{"compound": "CdPtSn₂O₆", "space_group": "Cmmm, #65", "system": "at 3 GPa", "method": "HSE06", "remark": "doubtful", "theoretical band gap [eV]": 0.30}
{"compound": "ilmenite-type cadmium metastannate", "system": "-1.5% uniaxial strain along [11-20]", "method": "HSE06", "theoretical band gap [eV]": 2.86, "experiment": "unstrained CdSnO3 (ilmenite, R-3): band gap 3.07 eV"}
{"compound": "Ge₂BiSbSe₅", "space_group": "Cm, #8", "method": "HSE06", "formation energy [eV/atom]": -0.22}
{"compound": "ZnN₆", "space_group": "P2₁/c, #14", "system": "+1.5% uniaxial strain along [010]", "method": "PET-OMAD-S+D3(BJ) (machine-learned potential)", "volume [Å³/atom]": 13.4}
{"compound": "Ti3Ge", "space_group": "Cmcm", "method": "r2SCAN", "density [g/cm³]": 5.619, "mean distance to the nearest neighbour [Å]": 2.692, "lattice constant a [Å]": 6.089, "lattice constant b [Å]": 9.201, "lattice constant c [Å]": 4.563, "mean distance from the Ge site to its 12 nearest neighbours [Å]": 2.835}
{"compound": "Al₃Ni₂", "space_group": "Immm, #71", "system": "+2% biaxial strain in the (100) plane, other dimensions held", "method": "HSE06", "remark": "doubtful: it relaxed to a cell whose proportions differ from the given one's by over 8%", "theoretical band gap [eV]": 0.00}
{"compound": "RbCaSbI₆", "space_group": "P312, #149", "system": "-0.75% biaxial strain in the (0001) plane", "method": "PET-OMAD-S (machine-learned potential)", "volume [Å³/atom]": 46.6}
{"compound": "Sc₂SbBi", "space_group": "P6₃/mmc, #194", "system": "at 4 GPa", "method": "r2SCAN", "volume [Å³/atom]": 25.1}
{"compound": "Sc₂Se₃ (scandium(III) selenide)", "space_group": "Pnma, #62", "method": "HSE06", "lowest optical phonon at the zone centre (negative if imaginary) [cm⁻¹]": 59.85}
{"compound": "Nb2Pt", "space_group": "I4/mcm", "system": "-0.8% biaxial strain in the (001) plane", "method": "PET-MAD-S 1.6 (machine-learned potential)", "volume [Å³/atom]": 17.6}
{"compound": "Sc2SeTe2", "space_group": "R-3m", "method": "r2SCAN+rVV10", "lowest optical phonon at the zone centre (negative if imaginary) [cm⁻¹]": 54.65}
{"compound": "TaAl2", "space_group": "P4/nmm", "method": "r2SCAN", "density of states within about 0.2 eV of the Fermi level [states/eV per atom]": 0.735, "Drude plasma energy (mean over directions) [eV]": 4.969, "Drude plasma energy (in the basal plane) [eV]": 5.393, "Drude plasma energy (along c) [eV]": 3.989, "resistivity times mean free path, ρλ (mean over directions) [10⁻¹⁶ Ω m²]": 9.797, "resistivity times mean free path, ρλ (in the basal plane) [10⁻¹⁶ Ω m²]": 8.283}
{"compound": "10H-SiC", "space_group": "P3m1", "method": "r2SCAN", "lowest optical phonon at the zone centre (negative if imaginary) [cm⁻¹]": 93.99, "mean electronic relative permittivity": 6.612, "long-wavelength refractive index (mean over directions)": 2.571, "birefringence (extraordinary less ordinary index)": 0.043, "experiment": "SiC (3C, F-43m): electronic permittivity 6.38 (infrared transmission); SiC (phase not stated): refractive index 2.654; SiC (α (4H or 6H)): size of the birefringence 0.043 (single crystal, at 589 nm)"}
{"compound": "RePt₈", "space_group": "I4/mmm, #139", "method": "HSE06", "lowest optical phonon at the zone centre (negative if imaginary) [cm⁻¹]": 80.09}
{"compound": "Al₂S₂Se", "space_group": "Imm2, #44", "method": "r2SCAN", "formation energy [eV/atom]": -1.16}
{"compound": "monoclinic gallium telluride", "system": "+4.5% uniaxial strain along [010]", "method": "r2SCAN+D3(BJ)", "lattice constant a [Å]": 17.13, "lattice constant b [Å]": 4.269, "lattice constant c [Å]": 10.54, "density [g/cm³]": 5.290, "mean distance to the nearest neighbour [Å]": 2.540, "shortest distance from Te to its first shell of neighbours [Å]": 2.638, "experiment": "GaTe (C2/m): a = 17.404, b = 4.077, c = 10.456 Å (on the paper's own axes); unstrained GaTe (monoclinic, C2/m): density 5.44 g/cm³"}
{"compound": "Al₄PN₂Sb", "space_group": "P-4m2, #115", "method": "PBEsol", "volume [Å³/atom]": 16.1}
{"compound": "InGa₃As₂Bi₂", "space_group": "Amm2, #38", "method": "PET-MAD-S 1.6 (machine-learned potential)", "remark": "without LO-TO splitting", "highest zone-center phonon [cm-1]": 223}
{"compound": "HfZrO4", "space_group": "Cmmm", "system": "+1.5% biaxial strain in the (100) plane", "method": "PBEsol", "lowest optical phonon at the zone centre (negative if imaginary) [cm⁻¹]": 104.0, "mean lattice thermal conductivity at 300 K [W/(m K)]": 13.67, "mean lattice thermal conductivity at 300 K with a single isotope of each element [W/(m K)]": 13.77}
{"compound": "Ti₂HfN₃", "space_group": "Immm, #71", "method": "HSE06", "volume [Å³/atom]": 10.2}
{"compound": "RbIr2As2", "space_group": "I4/mmm", "method": "HSE06", "volume [Å³/atom]": 22.7}
{"compound": "RuRh₇", "space_group": "Fm-3m, #225", "system": "on the lattice of RuPt7", "method": "r2SCAN", "electron-phonon coupling constant λ": 0.650, "electrons' mean free path at 300 K [nm]": 3.674}
{"compound": "Zr₄N₃O", "space_group": "Cmmm, #65", "method": "PBEsol", "density of states within about 0.2 eV of the Fermi level [states/eV per atom]": 0.368, "shear modulus (Hill average) [GPa]": 134.3, "Young's modulus (Hill average) [GPa]": 341.3, "Poisson's ratio (Hill average)": 0.270, "longitudinal speed of sound in a polycrystal [km/s]": 7.577, "transverse speed of sound in a polycrystal [km/s]": 4.252}
{"compound": "Ga₂AlP₂As", "space_group": "Imm2, #44", "system": "+1% biaxial strain in the (010) plane", "method": "PBEsol", "static dielectric constant": 12.8}